DFT results

PBE0@PBE predicts that K<sub>4</sub>HBr<sub>3</sub> (P4/mmm) has a calculated band-gap energy of 5.00 eV.
RPBE predicts that SnSiO<sub>4</sub> (C2) (+3% isotropic strain within the (010) plane) has a calculated band-gap energy of 3.25 eV.
r2SCAN predicts that Cu<sub>2</sub>PdSn (F-43m) (in the Cu<sub>2</sub>NiSn lattice) has a calculated band-gap energy of 0.00 eV.
LDA predicts that Y<sub>2</sub>InN<sub>3</sub> (P-3m1) (in the Sc<sub>2</sub>InN<sub>3</sub> lattice) has a calculated band-gap energy of 0.95 eV.
rSCAN gives cubic perovskite strontium titanate a calculated band-gap energy of 2.36 eV. As measured, it has a band gap of 3.2 eV (cubic perovskite).
rSCAN predicts that Ba2ZrSnO6 (P4/mmm) (+1% uniaxial strain along [100]) has a calculated band-gap energy of 2.94 eV. Experimentally, unstrained BaZr0.5Sn0.5O3 (alloy, Pm-3m) has a band gap of 4.2 eV (UV-vis diffuse reflectance at room temperature).
HSE06@PBE predicts that Ga<sub>2</sub>B<sub>2</sub>N<sub>3</sub>As (Pmm2) (external pressure of 8 GPa) has a calculated band-gap energy of 1.72 eV.
HSE06@PBE predicts that MgZn<sub>3</sub>S<sub>4</sub> (Pmm2) (+3% isotropic strain within the (001) plane) has a calculated band-gap energy of 3.13 eV. Measurements on Zn0.75Mg0.25S (alloy, P63mc) find a band gap of 3.95 eV (film, 300 K, optical transmission).